DFT results

formula & symmetry & system & functional & result & experiment \\
\hline
GaB$_4$P$_4$Sb & I-4 & C substitutional on P ($\mathrm{C_{P}}$), 1 out of 16 & DFT-r2SCAN & lattice parameter a 7.600 Å; cell parameter along the c axis 4.826 Å; average distance from the impurity site to the 3 nearest atoms 1.684 Å; volume change per atom -2.362 % & - \\
Sc3InAl2N6 & Pm & Pb substituting for Sc (site 2 of 3), 1 in 12 & DFT-r2SCAN & lattice parameter a 5.398 Å; b 3.119 Å; cell parameter along the c axis 7.676 Å; average distance from the impurity site to the 6 nearest atoms 2.393 Å; volume change per atom 1.863 % & - \\
AsP$_3$ & Cm & - & r²SCAN+D3(BJ) & lattice parameter a 10.83 Å; b 3.347 Å; cell parameter along the c axis 5.795 Å; ρ 3.138 g/cc; average nearest-neighbor distance ⟨d$_{NN}$⟩ 2.274 Å; lattice angle β of the conventional cell 122.3 ° & - \\
La4CoBi2 & Cmmm & - & DFT-PBEsol & lattice parameter a 5.137 Å; b 16.57 Å; cell parameter along the c axis 4.827 Å; ρ 8.343 g/cc; average nearest-neighbor distance ⟨d$_{NN}$⟩ 2.884 Å; average distance from Bi to its 16 nearest neighbors 3.841 Å & - \\
ilmenite-type LiNbO3 & R-3 & Hg substituting for Li, 1 in 8 & DFT-r2SCAN & lattice parameter a 5.268 Å; cell parameter along the c axis 14.63 Å; average distance from the impurity site to the 6 nearest atoms 2.449 Å; volume change per atom 5.189 % & - \\
Lu2C3N6 & R32 & As substituting for N, 1 in 18 & DFT-HSE06 & lattice parameter a 6.327 Å; cell parameter along the c axis 14.97 Å; mean dopant–nearest-neighbour distance 1.809 Å; volume change per atom 1.893 % & - \\
pyrochlore iridate Lu$_2$Ir$_2$O$_7$ & - & - & DFT-r2SCAN & lattice parameter a 10.06 Å & a = 10.094 Å (pyrochlore, 1.5 K, neutron powder diffraction) \\
Ge$_2$Bi$_2$Te$_5$ & P1 & - & DFT-PBEsol & lattice parameter a 7.455 Å; b 7.500 Å; cell parameter along the c axis 11.25 Å & - \\
β-MgMoO4 & C2/m & Ta substituting for Mg (site 2 of 2), 1 in 4 & DFT-r2SCAN & lattice parameter a 10.25 Å; b 9.237 Å; cell parameter along the c axis 7.204 Å; average distance from the impurity site to the 6 nearest atoms 1.999 Å; volume change per atom 0.355 % & - \\
PbGaF$_5$ & C2/c & - & DFT-PBEsol & lattice parameter a 9.331 Å; b 6.822 Å; cell parameter along the c axis 7.806 Å; ρ 5.471 g/cc; average nearest-neighbor distance ⟨d$_{NN}$⟩ 1.982 Å; lattice angle β of the conventional cell 114.7 ° & - \\
SrAg$_3$Ga$_2$ & C2/m & - & DFT-r2SCAN & lattice parameter a 16.55 Å; b 4.348 Å; cell parameter along the c axis 7.907 Å; ρ 7.123 g/cc; average nearest-neighbor distance ⟨d$_{NN}$⟩ 2.719 Å; lattice angle β of the conventional cell 115.5 ° & - \\
Sr$_2$CuFeO$_3$S & P4/nmm & Y substitutional on Sr ($\mathrm{Y_{Sr}}$) (9-fold site), doped with 25% yttrium & DFT-r2SCAN & lattice parameter a 3.915 Å; volume change per atom -1.183 % & - \\